First-principles data

With DFT (r2SCAN), we obtain for alpha-CaZn<sub>2</sub>(PO<sub>4</sub>)<sub>2</sub> a mean atomic volume of 12.7 Å3/atom. Calculations on La<sub>3</sub>OsSi<sub>2</sub> (Pnma) with DFT (r2SCAN) yield a mean atomic volume of 26.0 Å3/atom. Calculations on Rh3Sn4 (C2/m) with DFT (r2SCAN) yield a mean atomic volume of 20.0 Å3/atom. With r2SCAN+rVV10, we obtain for Ag2HgSiSe3S (Pmn21) a mean atomic volume of 24.5 Å3/atom. Calculations on L12 YPt3 (Pm-3m) with DFT (PBEsol) yield a mean atomic volume of 16.8 Å3/atom. In experiments on it, the volume is 16.93 Å³/atom (diffraction). With DFT-LDA, we obtain for L21 Pd<sub>2</sub>HfIn a mean atomic volume of 16.7 Å3/atom. With DFT (r2SCAN), we obtain for BaSiF<sub>6</sub> (R-3m) a mean atomic volume of 13.1 Å3/atom. As measured, it has a volume of 13.08 Å³/atom (diffraction). With DFT (r2SCAN), we obtain for PbCu<sub>2</sub>SiS<sub>4</sub> (P3<sub>2</sub>21) a mean atomic volume of 20.0 Å3/atom. Calculations on YPtGa<sub>5</sub> (P4/mmm) with DFT (r2SCAN) yield a mean atomic volume of 18.4 Å3/atom. Calculations on RbAg<sub>2</sub>AsS<sub>4</sub> (I222) with r2SCANh yield a mean atomic volume of 25.2 Å3/atom. With r2SCAN+rVV10, we obtain for Nb2O2(Se2O5)(SeO3)2 (Pc) a mean atomic volume of 14.1 Å3/atom. Calculations on K<sub>2</sub>CdSnO<sub>4</sub> (I-4) with DFT (r2SCAN) yield a mean atomic volume of 18.0 Å3/atom. With hybrid DFT (HSE06), we obtain for Al5As3Se2S (Pmm2) a mean atomic volume of 23.8 Å3/atom. With DFT (r2SCAN), we obtain for NaCu4Se3 (P4/mmm) a mean atomic volume of 18.2 Å3/atom. With r2SCAN+rVV10, we obtain for Nd2(CN2)NCl (Cmmm) a mean atomic volume of 17.1 Å3/atom. Calculations on Cu2MgSiS4 (Pmn21) with r2SCANh yield a mean atomic volume of 18.7 Å3/atom. Measurements on Cu2MgSiS4 (Pmn21) find a volume of 18.83 Å³/atom (293 K, diffraction). Calculations on BaCrN<sub>2</sub> (Cmce) with DFT (r2SCAN) yield a mean atomic volume of 16.2 Å3/atom. Calculations on CuMnVO<sub>4</sub> (Cmcm) with r2SCAN+U yield a mean atomic volume of 11.6 Å3/atom. As measured, it has a volume of 11.67 Å³/atom (293 K, diffraction). Calculations on SrCuSeF (P4/nmm) with DFT (r2SCAN) yield a mean atomic volume of 18.1 Å3/atom. When it is measured, the volume is 18.25 Å³/atom (diffraction). With DFT (r2SCAN), we obtain for AgGa3P2Se2 (P-4m2) a mean atomic volume of 22.5 Å3/atom. Calculations on PtGeS (Pca21) with DFT (r2SCAN) yield a mean atomic volume of 17.1 Å3/atom. With DFT (r2SCAN), we obtain for Y<sub>3</sub>Ge<sub>4</sub> (Cmcm) a mean atomic volume of 22.2 Å3/atom. With DFT (r2SCAN), we obtain for La<sub>3</sub>InTe<sub>6</sub> (Pnnm) a mean atomic volume of 33.7 Å3/atom. Calculations on Zn<sub>4</sub>TeSe<sub>2</sub>S (I-42m) with r2SCAN+rVV10 yield a mean atomic volume of 22.9 Å3/atom.